Task: estimate the PET-OMat-S (machine-learned potential) result for cubic AuNi₄Ti in F4̄3m, no. 216.
Answer: atomic volume 12.6 Å3/atom

Q: What does DFT (LDA) give for hexagonal MoTa₂N₃ in P6̄2c, no. 190?
A: The atomic volume is 10.9 Å3/atom.

Task: estimate the N12 result for cubic Zn₄YCa in F4̄3m, no. 216.
Answer: atomic volume 19.1 Å3/atom

Q: What does HISS give for InGaN2 in R3m?
A: The atomic volume is 13.1 Å3/atom.

Task: estimate the DFT (r2SCAN) result for orthorhombic Sn₅Zn in Cmmm, no. 65 (remark: doubtful: it relaxed to a cell whose proportions differ from the given one's by over 8%).
Answer: atomic volume 25.7 Å3/atom

Task: estimate the DFT-PBEsol result for monoclinic Ga₂Na₂SeTe₃ in C2, no. 5.
Answer: atomic volume 31.1 Å3/atom

Q: What does MS1 give for cubic Re₄TiSc in F4̄3m, no. 216?
A: The atomic volume is 16.4 Å3/atom.

Task: estimate the HISS result for W in Pm-3n.
Answer: atomic volume 15.9 Å3/atom
In the lab, W (Pm-3n) shows a volume of 16.42 Å³/atom (diffraction).